Calculated properties

- Mg2AgCd [Fm-3m], at 2 GPa: PET-MAD-S 1.6 (machine-learned potential) min. optical phonon freq. at Γ (imag. as negative) 88.06 cm⁻¹
- TaNbO5 [Cmcm]: vdW-DF-cx volume per atom 18.9 Å³ per atom
- SrAu5 [P6/mmm]: LDA (remark: without LO-TO splitting) highest Γ-point phonon frequency 192 cm⁻¹
- ordered In0.75Ga0.25N [P6_3mc], +2% biaxial strain in the (10-10) plane, other dimensions held: LDA mean nearest-neighbor separation 2.033 angstrom, distance from gallium to the closest atom in its first coordination shell 1.955 angstrom, longest center-to-vertex distance in the Ga coordination polyhedron 1.981 angstrom
- NbMoCN [Pmm2]: SevenNet-l3i5 (machine-learned potential) total energy with respect to the P3m1 configuration with 25% unlike-atom pairs -24.94 meV/atom
- Mn3IrAl3Sn [P-6m2], -1.6% biaxial strain in the (0001) plane: GGA-PBE largest local magnetic moment (spin contribution) 1.877 μB, total energy per atom referenced to zero strain 7.817 meV/atom, mean in-plane normal stress in the tension-positive convention -5.732 GPa
- Cd3SSeTe [Imm2]: LDA formation energy -0.48 eV atom⁻¹
- HfGe2 [Cmcm], +1% biaxial strain in the (001) plane: r²SCAN longest center-to-vertex distance in the Ge coordination polyhedron 2.885 angstrom, ε_⊥ (normal to the (001) plane) -0.639 %
- TiTaNbRu3 [Pmm2], at 8 GPa: GGA-PBE average DOS within approximately ±0.4 eV of the Fermi level 0.780 states/eV per atom
- NbRu2 [Fd-3m]: GGA-PBEsol (remark: without LO-TO splitting) highest Γ-point phonon frequency 311 cm⁻¹
- Cd2STe [P3m1]: GGA-PBEsol volume per atom 29.3 Å³ per atom
- GeScSbTe4 [I-4m2]: LDA formation energy -0.39 eV atom⁻¹
- rock-salt GdN, at 12 GPa: SevenNet-l3i5 (machine-learned potential) volume per atom 14.5 Å³ per atom; vs experiment: GdN (Fm-3m) at ambient pressure: volume 15.62 Å³/atom (diffraction)
- Ba2TaSnO6 [P4/mmm]: GGA-PBEsol volume per atom 14.5 Å³ per atom
- Nb2Se8I [I422]: PET-OMat-S (machine-learned potential) volume per atom 28.7 Å³ per atom
- trigonal Te: GGA-PBE calculated VBM–CBM gap 0.18 eV; vs experiment: band gap 0.32 eV (300 K, direct)
- Li2Mg4CoAu [R-3m], +1.2% uniaxial strain along [0001]: r²SCAN average DOS within approximately ±0.2 eV of the Fermi level 0.502 states/eV per atom
- Au2CuInSn4 [P2/m]: PET-OMat-S (machine-learned potential) volume per atom 24.3 Å³ per atom
- B1 NaI, -4.5% uniaxial strain along [111], other dimensions held: r²SCAN (remark: doubtful: differences from other cells or methods may come from unequal k-meshes, smearings or other settings) min. optical phonon freq. at Γ (imag. as negative) 126.1 cm⁻¹
- ZrTi3MoN5 [R3m], -0.8% biaxial strain in the (0001) plane: PET-OMat-S (machine-learned potential) total energy per atom referenced to zero strain 1.398 meV/atom, mean in-plane normal stress in the tension-positive convention -2.840 GPa
- antifluorite Li2S [Fm-3m]: PBE0@PBE calculated E_g^dir 5.957 eV
- W2Si3C5 [R3m]: PET-OMAD-S (machine-learned potential) volume per atom 11.2 Å³ per atom
- ordered Ge0.125Si0.875 [Amm2], at 1.5 GPa: GGA-PBEsol longest center-to-vertex distance in the Si coordination polyhedron 2.377 angstrom, volume change -1.583 %
- Li2TaNbO6 [Pmm2]: GGA-PBEsol calculated VBM–CBM gap 2.43 eV
- SiGe [P3m1], +2.4% uniaxial strain along [11-20]: Tersoff (force field) (remark: without LO-TO splitting) highest Γ-point phonon frequency 500 cm⁻¹; vs experiment: Si0.5Ge0.5 (diamond-type random alloy, Fd-3m): highest zone-centre phonon 490 cm⁻¹ (film, 300 K, Raman scattering)
- InGaAlAs3 [Cm], Cm order with 57% unlike pairs: PET-OMAD-S (machine-learned potential) aggregate compressional wave velocity V_P 4.525 km/s, transverse acoustic velocity v_T in polycrystalline form 2.483 km/s, Debye temperature from elastic constants 283.8 K
- LaInGa [P-6m2]: SevenNet-0 (machine-learned potential) volume per atom 26.9 Å³ per atom
- Ni3Si [Pm-3m], +3.6% biaxial strain in the (111) plane, other dimensions held: GGA-PBE mean magnitude of the group velocity on the Fermi surface 1.611 10⁵ m/s, total energy per atom referenced to zero strain 44.84 meV/atom, mean in-plane normal stress in the tension-positive convention 16.54 GPa
- Zr2GeSiO8 [I-4], -0.8% uniaxial strain along [100]: rigid-ion Morse (force field) volume per atom 10.2 Å³ per atom
- Cd3AsSb [Pm-3m]: GGA-PBEsol calculated density 6.551 g/cm3, mean nearest-neighbor separation 2.780 angstrom, lattice parameter along the a axis 5.134 angstrom, mean Cd-site bond distance (CN = 2) 2.567 angstrom
- RuCoSi4 [R-3m]: r²SCAN average DOS within approximately ±0.2 eV of the Fermi level 0.283 states/eV per atom
- Ruddlesden-Popper Sr2MoO4, -1.5% biaxial strain in the (001) plane: PET-OMAD-S (machine-learned potential) volume per atom 13.5 Å³ per atom